First-principles data

With MACE-MPA-0 (machine-learned potential), we obtain for layered Li2MnO3 [C2/m] (+1.5% uniaxial strain along [100], other dimensions held) (remark: not the ground state) a strain energy of 1.675 meV/atom and an axial stress under uniaxial loading (tensile positive) of 4.062 GPa.
Calculations on Ru$_{2}$CoPtSi$_{8}$ [P4mm, No. 99] with MACE-MPA-0 (machine-learned potential) yield a bulk elastic modulus of 166 GPa.
In experiments on PtMn (P4/mmm), the ordered moment is 4.3 μB (tetragonal, for Mn, 290 K). Calculations on PtMn [P4/mmm, No. 123] with DFT-r2SCAN (remark: doubtful: the run may have ended in a false, metastable or unconverged electronic or spin state) yield a mean density of states in a window of roughly ±0.4 eV centred on E$_{F}$ of 0.356 states/eV per atom and a highest spin magnetic moment among all atomic sites of 3.892 μB.
With DFT-PBE, we obtain for Zr$_{2}$Si$_{3}$C$_{3}$Sn$_{2}$ [R3m, No. 160] (fixed Ge$_{2}$Si$_{3}$C$_{3}$Sn$_{2}$ cell) a mean density of states in a window of roughly ±0.2 eV centred on E$_{F}$ of 0.357 states/eV per atom.
With DFT-PBE, we obtain for Sc$_{2}$InGaO$_{6}$ [R$\bar{3}$, No. 148] (R$\bar{3}$ atomic arrangement with 100% mixed pairs) a computed energy band gap of 3.76 eV.
Calculations on thallium monoiodide (TlI) [Cmcm, No. 63] with r2SCAN+rVV10 yield a G$_{H}$ of 8.19 GPa, a polycrystalline Young's modulus (Hill) of 21.43 GPa and a Voigt-Reuss-Hill Poisson ratio ν$_{VRH}$ of 0.307.
Calculations on Pb3Si7 [I-4m2] with DFT-PBEsol yield a V/N of 25.2 Å3/atom.
In experiments on Sn (I4/mmm), the volume is 29.51 Å³/atom (diffraction). Calculations on bct elemental tin [I4/mmm, No. 139] with GFN1-xTB (tight binding) (remark: doubtful: it relaxed to a cell whose proportions differ from the given one's by over 8%) yield a V/N of 19.8 Å3/atom.
With DFT-PBE, we obtain for a sheet of Al2InGaTeSe3 (-1% biaxial strain in its plane) a computed lowest direct band-gap energy E$_{dir}$ of 1.861 eV.
Calculations on Sb8Se3Te [P3m1] (-3.6% biaxial strain in the (0001) plane) with PET-OMat-S (machine-learned potential) (remark: doubtful: it relaxed to a cell whose proportions differ from the given one's by over 8%) yield a V/N of 28.9 Å3/atom.
Measurements on LiNO3 (R-3c) find a = 4.692, c = 15.22 Å and a density of 2.38 g/cm³ (given as specific gravity). With DFT-PBEsol, we obtain for LiNO₃ [R3̄c, No. 167] a lattice parameter along the a axis of 4.688 angstrom, a unit-cell parameter c of 14.89 angstrom, a density ρ of 2.424 g/cm3 and an average distance from each atom to its closest neighbor of 1.435 angstrom.
With DFT-PBEsol, we obtain for Ti$_{4}$CrN$_{3}$ [P6$_{3}$/mmc, No. 194] a net spin moment of 0.28 Bohr magnetons per atom.
Calculations on TaSbO$_{5}$ [I4mm, No. 107] with DFT-PBE (remark: doubtful: it includes the strain energy of another functional's geometry) yield an E$_{form}$ of -1.90 eV/atom.
Calculations on rock-salt BaO [Fm-3m] with rigid-ion Morse (force field) yield a V/N of 20.8 Å3/atom.
Calculations on BN [P63/mmc] (started as NiAs type) with rev-vdW-DF2 yield an energy relative to the Fmm2 phase of 1763 meV/atom.
In experiments on ZrCl4 (P2/c), the density is 2.8 g/cm³ (specific gravity) and a = 6.361, b = 7.407, c = 6.256 Å (X-ray diffraction, on the paper's own axes). With r2SCAN+D3(BJ), we obtain for zirconium chloride (ZrCl$_{4}$) [P2/c, No. 13] a density ρ of 2.837 g/cm3, a lattice parameter along the a axis of 6.312 angstrom, a b lattice parameter of 7.351 angstrom, a unit-cell parameter c of 6.220 angstrom, an interaxial angle β in the conventional cell of 109.1 ° and a mean distance d$_{avg}$ of the 6 nearest atoms from the Zr site of 2.498 angstrom.